DFT results

crystal	space group	system	theory	remark	result	measured
tetragonal CsAuI₃ perovskite	-	-	PBE0	-	calculated least direct gap 2.04 eV	band gap = 1.06 eV (powder, optical absorption edge)
γ′-trinickel aluminide	-	-	HSEsol	-	formation energy -0.49 eV per atom	formation enthalpy = -37.5 kcal/mol, or -0.407 eV/atom (L1_2)
BaMn₂Sb₂	I4/mmm, No. 139	-	vdW-DF-cx	-	volume 25.7 Å³ per atom	-
B2 HfRh	-	-	SCAN	-	lattice constant a 3.229 Å	a = 3.227 Å (diffraction)
ZnAs2	P21/c	-	r2SCAN+rVV10	-	formation energy -0.20 eV per atom	formation enthalpy = -41.8 kJ/mol (single crystal, 298.15 K)
LaB6	Pm-3m	-	r2SCAN	-	volume 10.3 Å³ per atom	volume = 10.26 Å³/atom (diffraction)
half-Heusler TiNiSb	-	-	vdW-DF2	-	spin moment of Ti 0.00 μB	-
BaMn₂As₂ (barium manganese arsenide)	I4/mmm, No. 139	-	PBE+D3	in its own antiferromagnetic order	magnetic moment 0.00 μB per atom	-
Cu₃N (copper(I) nitride)	Pm-3m, No. 221	-	r2SCAN+D3	-	volume 13.4 Å³ per atom	volume = 13.87 Å³/atom (diffraction)
Ni₃TeO₆ (nickel orthotellurate)	R3, No. 146	-	PBEsol	-	volume 10.2 Å³ per atom	volume = 10.34 Å³/atom (diffraction)
Sr (strontium)	Fm-3m, No. 225	-	revPBE+D3	-	elastic constant C33 14.0 GPa; elastic constant C44 14.8 GPa; elastic constant C66 14.8 GPa	C44 = 9.9 GPa (from measured phonon spectra)
NaH₃Se₂O₆ (sodium trihydrogen selenite)	P2₁/c, No. 14	using the r²SCAN-relaxed structure	LC-ωPBE	-	calculated least direct gap 11.53 eV	optical gap = 4.95 eV (α, single crystal, 293 K, optical absorption edge)
bütschliite K₂Ca(CO₃)₂	-	-	vdW-DF3-opt2	-	isotropic shear modulus 23.3 GPa; isotropic Young's modulus 61.0 GPa; isotropic Poisson's ratio 0.311; elastic constant C11 130 GPa; elastic constant C12 42.9 GPa; elastic constant C13 33.3 GPa	-
fluorite-type barium fluoride	-	-	r2SCAN+rVV10	-	TO phonon at Γ 193 cm⁻¹	zone-centre TO phonon = 184 cm⁻¹ (fluorite, F1u mode, infrared)
Cs2HgCl4	Pnma	-	MS2	-	formation energy -1.54 eV per atom	-
PbVO₃Cl	Pnma, No. 62	lattice parameters and atomic positions from r2SCAN+rVV10	HSE06	-	calculated least direct gap 3.30 eV	band gap = 2.25 eV (powder, diffuse reflectance)